Crystal	Symmetry	System	Method	Remark	Result	experiment
tetragonal Mn<sub>3</sub>Cu<sub>3</sub>ZnAl<sub>5</sub>	P4mm	uniaxial ε_[100] = +1.6%, ε<sub>⊥</sub> = 0	PBEsol	-	average DOS within approximately ±0.4 eV of the Fermi level 0.459 states/eV per atom; spin polarisation near the Fermi level -21.23 %; maximum local spin moment 2.331 μB; strain energy 2.201 meV per atom; uniaxial stress (tension positive) 3.550 GPa	-
trigonal GeSi<sub>2</sub>C<sub>2</sub>Sn	P3m1	-	RPBE	-	average DOS within approximately ±0.4 eV of the Fermi level 0.130 states/eV per atom	-
spinel FeCr<sub>2</sub>S<sub>4</sub>	-	-	PBE	-	average DOS within approximately ±0.4 eV of the Fermi level 0.461 states/eV per atom; spin polarisation near the Fermi level 88.74 %; maximum local spin moment 3.040 μB	ordered moment 3.69 μB (for Fe, at 4 K, by neutron diffraction, on a powder)
monoclinic CrMo<sub>3</sub>N<sub>2</sub>	C2/m	in the WMo<sub>3</sub>N<sub>2</sub> lattice	PBEsol	doubtful	average DOS within approximately ±0.4 eV of the Fermi level 0.744 states/eV per atom	-